* Ga4As3Sb (Amm2), neutral H interstitial, 32-atom cell, from the pure elements: PBEsol (remark: doubtful) energy of formation 1.28 eV
* GaAlNP(11-20) surface (P3m1, #156), 3.5 Å thin film: PET-OMat-S (machine-learned potential) surface energy γ 0.31 J/m^2
* TiSiC2(11-20) surface (P3m1, #156), 4.9 Å thin film: PBE mean NN distance 1.874 Å, separation of the film's two opposite outermost atomic planes 3.467 Å, minimum interatomic distance 1.797 Å
* LiSbTe2 (P-421m): PBEsol lowest zone-center optical phonon frequency (negative if imaginary) -26.14 cm^-1
* ZrSSe (P3m1, #156), ultrathin sheet, 1 layer thick: HSE06@PBE calculated Eg 1.51 eV [lab value: ZrSSe (P-3m1): band gap 1.46 eV (single crystal, n-type, approximate)]
* lead hafnium titanium oxide (Pb2HfTiO6) (I4mm, #107), Sb_Pb, substitution level 1/8: PBEsol (remark: doubtful: the moment doesn't fit the electron count, so bands are partly filled on this k-mesh) cell spin magnetic moment 0.709 Bohr magnetons, largest on-site spin moment 0.525 Bohr magnetons
* palladium arsenide (PdAs2) (C2/c, #15), (001)-oriented surface, 8.0 Å thin film: PBE (remark: doubtful: it includes the strain energy of another functional's geometry) surface energy γ 1.10 J/m^2
* MgSn2GeO4 (Pm), sheet, 2 layers: rVV10 me* 0.47 m_e
* B8As4Bi3Sb (I-4m2, #119): PET-OMat-S (machine-learned potential) compression modulus 101 GPa
* AuGaGeTe4 (I-4, #82): LDA calculated energy of the lowest unoccupied state relative to the highest occupied state 0.138 eV
* monoclinic ZrO2(001) surface (P21/c, #14), 8.0 Å thin film: r2SCAN (remark: doubtful: the cells may differ in a second way, such as a distortion that only some of them made, so their differences needn't come from the stated change) calculated Eg 4.33 eV [lab value: bulk ZrO2 (P21/c): band gap 5.5 eV]
* Zr2Ag intermetallic (I4/mmm, #139), (001)-oriented surface, 6.0 Å thin film: PW91 (remark: doubtful: it includes the strain energy of another functional's geometry) surface energy γ 2.22 J/m^2
* titanium niobium nitride (Ti2NbN3) (Immm, #71): PBE heat of formation -1.50 eV/atom
* Sb8Se5STe6 (P1): PBE+D3(BJ) average distance between Se and its 3 nearest neighbours 2.821 Å
* Co2AlPb2 intermetallic (P-3m1, #164): SevenNet-l3i5 (machine-learned potential) heat of formation 0.02 eV/atom
* LaYO2I2 (Imma, #74): r2SCAN+D3(BJ) cell volume per atom 25.2 Å³/atom
* SnSiO4 (Pmn21), (100) surface, 4.4 Å film: PBEsol E_vac − E_CBM 6.82 eV
* FePtNi (Imm2), (100) surface, 4.0 Å film: PBE mean NN distance 2.468 Å, separation of the film's two opposite outermost atomic planes 2.690 Å, minimum interatomic distance 2.356 Å
* zirconium platinum silicide (ZrPtSi) (F-43m, #216), (110)-oriented surface, 10.8 Å thin film: PET-OMat-S+D3(BJ) (machine-learned potential) surface energy γ 2.39 J/m^2
* cesium niobium oxide (Cs3NbO8) (I-42m, #121), V_Cs[0] (8-fold site), 48-atom supercell: r2SCAN+D3(BJ) cell spin magnetic moment 1 Bohr magnetons, largest on-site spin moment 0.072 Bohr magnetons
* titanium niobium nitride (TiNbN2) (P-6m2, #187), (11-20)-oriented surface, 8.9 Å thin film: rev-vdW-DF2 (remark: doubtful: it includes the strain energy of another functional's geometry) surface energy γ 2.97 J/m^2
* La2TeI2 (R-3m): vdW-DF-cx average DOS within approximately ±0.2 eV of the Fermi level 0.477 states/eV per atom
* antifluorite Li2Te (Fm-3m), (111) surface, 3.7 Å film: PET-MAD-S 1.6+D3(BJ) (machine-learned potential) surface energy γ 0.38 J/m^2
* cadmium mercury telluride (CdHg3Te4) (P-43m, #215): PBEsol highest zone-center phonon frequency of the computed cell 144.0 cm^-1, ΔH_mix relative to HgTe (F-43m) and CdTe (F-43m) 3.265 meV per atom